First-principles data

Task: estimate the PBEsol+SOC result for AlCoRuNi [Pmmm].
Answer: magnetization M 0.62 Bohr magnetons per atom

Task: estimate the DFT (PBEsol) result for BaRh₂Ga [R3̄m, no. 166].
Answer: mean density of states in a window of roughly ±0.2 eV centred on EF 0.708 states/eV per atom, Fermi velocity averaged over the Fermi surface 3.647 10⁵ m/s, Hill shear modulus 27.60 GPa, VRH-averaged elastic modulus E 73.90 GPa, second-order elastic constant C11 180.4 GPa and second-order elastic constant C12 93.91 GPa

Experiment gives Al2Se3 (Cc) a volume of 24.63 Å³/atom (diffraction).
Task: estimate the PET-MAD-S 1.6 (machine-learned potential) result for dialuminum triselenide [Cc, no. 9].
Answer: atomic volume 25.3 Å^3/atom

Q: What does DFT (r2SCAN) give for wurtzite-kesterite CZSiS (+2% [100] uniaxial strain, lateral dimensions fixed)?
A: The E_strained − E_unstrained is 3.818 meV/atom and the longitudinal stress in uniaxial tension (+) or compression (−) is 3.355 GPa.

Q: What does DFT (LDA) give for KLi2Sb [R-3m]?
A: The lowest zone-centre optic mode frequency (negative when imaginary) is 79.48 cm^-1.

Q: What does DFT (LDA) give for D03 Ta3W [Fm-3m]?
A: The lowest zone-centre optic mode frequency (negative when imaginary) is 152.3 cm^-1.

Q: What does DFT (r2SCAN) give for Pt7Ni2 [P-31m] (+0.8% biaxial strain in the (11-20) plane)?
A: The atomic volume is 14.7 Å^3/atom.

Q: What does DFT (r2SCAN) give for SrCuIrGe₂ [I4̄m2, no. 119]?
A: The c-axis resistivity scaling figure of merit (ρ0λ) is 15.41 10⁻¹⁶ Ω m².

Task: estimate the DFT (PBEsol) result for MnRh₂Sb [Fm3̄m, no. 225] (lattice fixed to that of MnCo₂Sb) (remark: without LO-TO splitting).
Answer: ω_max(Γ) 272 cm^-1

Task: estimate the PET-OMAD-S (machine-learned potential) result for HfNiP [P6̄m2, no. 187] (remark: without LO-TO splitting).
Answer: ω_max(Γ) 447 cm^-1

Task: estimate the hybrid DFT (HSE06) result for Hf₄CuZn [P4/mmm, no. 123].
Answer: second-order elastic constant C33 163.8 GPa, second-order elastic constant C44 98.50 GPa, Poisson's ratio (Voigt–Reuss–Hill average) 0.247, polycrystalline longitudinal sound velocity 4.178 km s⁻¹, transverse elastic wave velocity in the polycrystal 2.422 km s⁻¹ and Debye temperature from elastic wave velocities 297.4 K

Q: What does RS-DDH+SOC give for LaBiAl₂O₆ [Imm2, no. 44] (uniaxially strained by +3% along [100])?
A: The theoretical electronic band gap is 4.74 eV.

Experimentally, unstrained ZnSiP2 (I-42d) has a static permittivity of 11.2.
Q: What does DFT (PBEsol) give for chalcopyrite-type zinc silicon diphosphide (uniaxially strained by -3% along [110]) (remark: doubtful)?
A: The static εr is 12.5.

Q: What does DFT (PBEsol) give for CaSn3Se4 [Pm-3m]?
A: The bulk elastic modulus is 56 GPa.

Task: estimate the evGW0@r2SCAN result for aluminum orthoniobate [P2/c, no. 13] ((100) in-plane biaxial strain of +1%).
Answer: theoretical lowest direct band-gap energy E_dir 5.322 eV

Task: estimate the PET-MAD-S 1.6+D3(BJ) (machine-learned potential) result for SrAl2O4 [Fd-3m].
Answer: lowest zone-centre optic mode frequency (negative when imaginary) 140.4 cm^-1